Task: estimate the r2SCAN+D3(BJ) result for paraelectric SbSI (Pnma).
Answer: lattice constant a 8.643 Å, lattice constant b 4.080 Å and lattice constant c 10.25 Å
As measured, it has a = 8.49, b = 4.16, c = 10.1 Å (diffraction, on the paper's own axes).

Task: estimate the PBE+D3(BJ) result for LaI2 (I4/mmm).
Answer: lattice constant a 3.903 Å, lattice constant c 13.70 Å, density 6.248 g/cm³, mean distance to the nearest neighbour 3.341 Å and mean spacing of the layers 6.852 Å
Experimentally, LaI2 (I4/mmm) has a = 3.922, c = 13.97 Å (diffraction).

Task: estimate the DFT (r2SCAN) result for HfTaAlC (P-3m1).
Answer: lattice constant a 3.166 Å and lattice constant c 14.12 Å

Q: What does DFT (PBE) give for Mn₃SnN (R-3m)?
A: The lattice constant a is 5.559 Å and the lattice constant c is 7.062 Å.

Q: What does r2SCAN+D3(BJ) give for As_Se (next to 1 Sn and 2 Ti) in TiSnSe₄ (P2/m) (substituted fraction x = 1/16)?
A: The lattice constant a is 6.043 Å, the lattice constant b is 3.786 Å, the lattice constant c is 6.529 Å, the mean distance from the doped site to its 3 nearest neighbours is 2.603 Å and the change in volume per atom is 2.964 %.

Task: estimate the PBE+D3(BJ) result for BiInSb₄Te₉ (Cm).
Answer: lattice constant a 22.23 Å, lattice constant b 4.290 Å, lattice constant c 11.11 Å, density 6.866 g/cm³, mean distance to the nearest neighbour 3.011 Å and β of the conventional cell 116.5 °

Task: estimate the DFT (PBEsol) result for xenotime YPO4 (I41/amd).
Answer: lattice constant a 6.883 Å, lattice constant c 6.006 Å, density 4.292 g/cm³, mean distance to the nearest neighbour 1.673 Å and mean distance from Y to its 8 nearest neighbours 2.331 Å
Experimentally, it has a = 6.885, c = 5.982 Å and a density of 4.307 g/cm³ (xenotime (zircon type), 299 K, X-ray diffraction).

Task: estimate the DFT (PBEsol) result for SnSiGe₂ (P3m1).
Answer: lattice constant a 4.106 Å and lattice constant c 6.801 Å

Q: What does DFT (PBEsol) give for Sn_Sb in Sc₆FeSb₂ (P-62m) (substituted fraction x = 1/6)?
A: The lattice constant a is 7.561 Å, the lattice constant c is 3.847 Å, the mean distance from the doped site to its 9 nearest neighbours is 3.006 Å and the change in volume per atom is 0.198 %.

Q: What does DFT (PBEsol) give for Zn substituting for Cu in fluorite-type Al2Cu (Fm-3m) (1 in 8)?
A: The lattice constant a is 5.743 Å, the mean distance from the doped site to its 8 nearest neighbours is 2.548 Å and the change in volume per atom is 1.110 %.

Q: What does DFT (PBEsol) give for B substituting for C in Zr4Al2CS (P-3m1) (1 in 4)?
A: The lattice constant a is 3.378 Å, the lattice constant c is 14.70 Å, the mean distance from the doped site to its 6 nearest neighbours is 2.355 Å and the change in volume per atom is 1.108 %.

Task: estimate the DFT (PBEsol) result for Ga₂Al₂AsSb₃ (R3m).
Answer: lattice constant a 4.271 Å and lattice constant c 41.78 Å